{"compound": "Na2C2O5", "space_group": "Amm2", "method": "HSE", "volume [Å3/atom]": 12.2}
{"compound": "Mn2Cr4SeS7", "space_group": "R3m, #160", "method": "r²SCAN", "ρ_calc [g cm⁻³]": 3.93, "E_compound − E_competing phases [meV atom⁻¹]": 1, "cohesive energy (E_coh) [eV per atom]": 4.19}
{"compound": "beta-Bi2O3", "method": "DD-r2SCANH with spin-orbit coupling", "minimum direct energy gap less the fundamental gap with the dielectric-dependent hybrid DD-r²SCANH [eV]": 0.00}
{"compound": "FeSnSe2", "space_group": "P-3m1", "method": "GGA-PBE", "volume [Å3/atom]": 27.7}
{"compound": "MnUF6", "space_group": "R-3, #148", "method": "r2SCAN+rVV10", "enthalpy of formation [eV per atom]": -3.55}
{"compound": "Li2YScO4", "space_group": "Pmc2_1, #26", "method": "r²SCAN", "enthalpy of formation [eV per atom]": -3.17}
{"compound": "BaMnFe4O8", "space_group": "P-31m, #162", "method": "r2SCAN+U", "volume [Å3/atom]": 13.0}
{"compound": "Y3Pt7Al2", "space_group": "R-3m", "method": "GGA-PBE", "ρ_calc [g cm⁻³]": 12.67, "E_compound − E_competing phases [meV atom⁻¹]": 76, "cohesive energy (E_coh) [eV per atom]": 5.94, "Fermi-level density of states [per eV per atom]": 0.55}
{"compound": "LuBiWO6", "space_group": "Pc", "method": "r2SCAN with spin-orbit coupling", "valley splitting Δ_v of the valence band edge at the r²SCAN level [meV]": 0.000}
{"compound": "GdPdGa2", "space_group": "Cmcm", "method": "r²SCAN", "shear modulus [GPa]": 50, "elastic modulus [GPa]": 130}
{"compound": "Lu3RhO6", "space_group": "P2_1/c, #14", "method": "r2SCAN+rVV10", "volume [Å3/atom]": 11.9}
{"compound": "Pb3Al3SbSi2O14", "space_group": "P321, #150", "method": "r2SCAN+rVV10", "volume [Å3/atom]": 12.9}
{"compound": "Zr6FeAl2", "space_group": "P-62m, #189", "method": "GGA-PBE", "incompressibility [GPa]": 105}
{"compound": "GdNi", "space_group": "Pm-3m, #221", "method": "GGA-PBE", "enthalpy of formation [eV per atom]": -0.34, "measured": "GdNi (Cmcm): formation enthalpy = -60.6 kJ/mol (powder, direct synthesis calorimetry)"}
{"compound": "LiLuZnWO6", "space_group": "R3, #146", "method": "HSE", "volume [Å3/atom]": 11.5}
{"compound": "Sr2EuTaO6", "space_group": "R-3", "method": "r²SCAN", "remark": "the magnetic order is undecided", "maximum magnetic moment on an individual atom [μB]": 5.92, "μ_0M [T]": 0.48, "energy advantage of parallel spin alignment over the best alternative arrangement [meV per magnetic atom]": 1}